## wurtzite InP (space group P63mc), Sb substituting for P, 1 in 18
HSE results
remark: doubtful: it includes the strain energy of another functional's geometry
substitution energy: 0.6 eV

## Na2MnBr2Cl2 (space group Pmm2)
MACE-MPA-0 (machine-learned potential) results
E_f: -1.5 eV per atom

## Pt3Al (space group Pm-3m), Pd substituting for Al, 6.25% Pd
r²SCAN results
lattice constant a: 3.893 Å
mean dopant–neighbour distance over the 12 closest atoms: 2.788 Å
lattice volume change on a per-atom basis: 0.267 %

## MnSbS2Cl (space group Pnma), (010) face, 3.8 Å film
GGA-PBEsol results
remark: not the ground state
computed Eg: 1.1 eV

## ZnCu2GeTe4 (space group I-42m), mercury-for-copper substitution, 1 in 8
MS1 results
remark: doubtful: it includes the strain energy of another functional's geometry
substitution energy: 0.3 eV

## In2Al4N5As (space group P3m1), neutral Al interstitial, 48-atom cell
HSE results
computed gap between the highest occupied and lowest unoccupied levels: 0.000 eV

## Mn12Ge2SnSi (space group Fm-3)
r²SCAN results
mean density of states in a window of roughly ±0.4 eV centred on EF: 0.638 states/eV per atom
spin polarization around the Fermi energy: -55.62 %
largest local spin magnetic moment μ_spin: 3.739 μB

## hexagonal Fe3Ge, nickel-for-germanium substitution, 1 in 6
r²SCAN results
mean density of states in a window of roughly ±0.4 eV centred on EF: 0.652 states/eV per atom
spin polarization around the Fermi energy: -38.45 %
cell spin magnetic moment: 43.41 μB
largest local spin magnetic moment μ_spin: 2.493 μB

## Al3GaSb4 (space group I-42m), neutral antimony-on-gallium antisite, 32-atom cell, from the pure elements
GGA-PBEsol results
remark: doubtful
defect formation enthalpy ΔHf: 1.5 eV

## CoO2, palladium-for-cobalt substitution in a sheet, 1 in 12
GGA-PBEsol results
mean density of states in a window of roughly ±0.4 eV centred on EF: 0.724 states/eV per atom
spin polarization around the Fermi energy: -60.57 %
cell spin magnetic moment: 10.98 μB
largest local spin magnetic moment μ_spin: 0.757 μB

## LaScO3 (space group R-3)
HSE results
average volume per atom: 14 Å^3/atom
observed: LaScO3 (Pnma): volume 13.31 Å³/atom (diffraction)

## GaIrSc (space group Pnma), (001) face, 7.5 Å film
r²SCAN results
workfunction: 3.5 eV

## Pb5MgSSe5 (space group P2/m)
r²SCAN results
lattice constant a: 7.421 Å
length of lattice vector b: 4.261 Å
unit-cell edge length c: 10.46 Å

## CoCu4Si2S7 (space group C2)
PET-OMat-S+D3(BJ) (machine-learned potential) results
remark: not the ground state
E_f: -0.5 eV per atom

## AlPd2La5 (space group Fmmm), tin-for-aluminum substitution, 1 in 4
rev-vdW-DF2 results
mean density of states in a window of roughly ±0.4 eV centred on EF: 1.190 states/eV per atom

## Cu2NiMo (space group P4mm)
r²SCAN results
E_f: 0.1 eV per atom

## RhIrGe4 (space group I41/amd), (100) face, 8.3 Å film
GGA-PBEsol results
mean density of states in a window of roughly ±0.2 eV centred on EF: 0.545 states/eV per atom

## RhTi2 (space group I4/mmm)
vdW-DF3-opt1 results
mean density of states in a window of roughly ±0.4 eV centred on EF: 0.657 states/eV per atom

## NbTa4C4 (space group I4/m)
GGA-PBEsol results
mean density of states in a window of roughly ±0.2 eV centred on EF: 0.342 states/eV per atom
VRH shear modulus G: 185.7 GPa
Young's modulus (Voigt–Reuss–Hill average): 458.6 GPa
elastic modulus C11: 569.9 GPa
elastic modulus C12: 167.0 GPa
elastic modulus C13: 115.7 GPa

## tetragonal YC2 (space group I4/mmm), B substituting for C, 1 in 16
OFR2 results
remark: doubtful: it includes the strain energy of another functional's geometry
substitution energy: 0.5 eV

## Cu2Pd3V (space group P4/mmm)
GGA-PBEsol results
mean density of states in a window of roughly ±0.2 eV centred on EF: 0.806 states/eV per atom
VRH shear modulus G: 72.39 GPa
Young's modulus (Voigt–Reuss–Hill average): 193.3 GPa
elastic modulus C11: 292.7 GPa
elastic modulus C12: 129.2 GPa
elastic modulus C13: 170.2 GPa

## Hf2S3Se (space group Pm), freestanding sheet, 2 layers
LDA results
computed Eg: 0.8 eV

## AlPd2Sr (space group R-3m), (11-20) face, 8.7 Å film
HSE results
mean density of states in a window of roughly ±0.2 eV centred on EF: 0.469 states/eV per atom

## orthorhombic SiS2, gallium-for-silicon substitution, 1 in 12
HSE06+D3(BJ) results
computed largest eigenvalue gap in the neighborhood of the Fermi level: 3.701 eV
computed gap between the highest occupied and lowest unoccupied levels: 0.000 eV

## Sr8SiGe3O16 (space group P1)
AM05 results
remark: doubtful: it includes the strain energy of another functional's geometry
E_f: -2.8 eV per atom

## CuTi6TeSe (space group P-6)
PBEsol+DMFT results
maximum long-time d-shell magnetic moment in the paramagnetic phase: 0.162 μB
largest instantaneous d-shell moment m_inst: 1.672 μB
m*/m_band: 1.228

## Sn2Al3CoSc3 (space group P-62m), (10-10) face, 18.0 Å film
r2SCAN+rVV10 results
surface energy γ: 1.3 J/m2

## Mo2TlPrO8 (space group P4/nnc), tungsten-for-molybdenum substitution, 1 in 4
r²SCAN results
remark: doubtful
computed gap between the highest occupied and lowest unoccupied levels: 1.152 eV

## Mn4CoFe (space group P21/m)
GGA-PBEsol results
remark: doubtful
lattice constant a: 4.247 Å
length of lattice vector b: 4.923 Å
unit-cell edge length c: 6.006 Å
theoretical density: 8.848 g/cm3
mean NN distance: 2.428 Å
conventional unit-cell parameter β: 90.58 deg

## BiLa3O (space group R-3m), germanium-for-bismuth substitution, 1 in 7
GGA-PBEsol results
substitution energy: 0.4 eV

## NiFeTe (space group P-3m1)
LDA results
remark: without LO-TO splitting
ω_max(Γ): 276 1/cm

## Mn3B2 (space group P4/mbm), neutral missing boron atom, 40-atom cell
HSE results
mean density of states in a window of roughly ±0.4 eV centred on EF: 0.443 states/eV per atom
spin polarization around the Fermi energy: -17.39 %
largest local spin magnetic moment μ_spin: 3.455 μB